Simulation summary

vdW-DF-cx gives In₂S₂Se [R3̄m, #166] an enthalpy of formation of -0.7 eV atom⁻¹.

MACE-MPA-0+D3(BJ) (machine-learned potential) predicts that Cs₂SICl₃Br₂ [Fmm2, #42] has an enthalpy of formation of -1.2 eV atom⁻¹.

optB86b-vdW predicts that HgGaAlS₃Se [P1, #1] (remark: doubtful: it includes the strain energy of another functional's geometry) has an enthalpy of formation of -0.7 eV atom⁻¹.

PBEsol predicts that Sr6ZrSe8 [Fm-3m] has an enthalpy of formation of -1.9 eV atom⁻¹.

HSE06 gives Cd2HgMgSe4 [Pmm2] an enthalpy of formation of -0.8 eV atom⁻¹.

PBEsol gives NbLiCu₄ [F4̄3m, #216] an enthalpy of formation of 0.1 eV atom⁻¹.

SCAN predicts that CaLa₂Ga [P4mm, #99] (remark: doubtful: it includes the strain energy of another functional's geometry) has an enthalpy of formation of -0.3 eV atom⁻¹.

PBEsol predicts that LiMgP [R-3m] has an enthalpy of formation of -0.8 eV atom⁻¹.

LDA predicts that orthorhombic indium vanadate has an enthalpy of formation of -2.3 eV atom⁻¹.

vdW-DF-C09 predicts that FeAsO4 [I41md] (remark: doubtful: it includes the strain energy of another functional's geometry) has an enthalpy of formation of -1.3 eV atom⁻¹. As measured, FeAsO4 (P21/c) has a formation enthalpy of -899 kJ/mol (298.15 K, calorimetry).

PBEsol gives Ca₂Zn₄Al₃Ga [C222, #21] an enthalpy of formation of -0.3 eV atom⁻¹.

r2SCAN+SOC gives Pt3Mg [Cmmm] an enthalpy of formation of -0.5 eV atom⁻¹. In the lab, Pt3Mg (Pm-3m) shows a formation enthalpy of -178 kJ/mol (at 298 K, by solution calorimetry).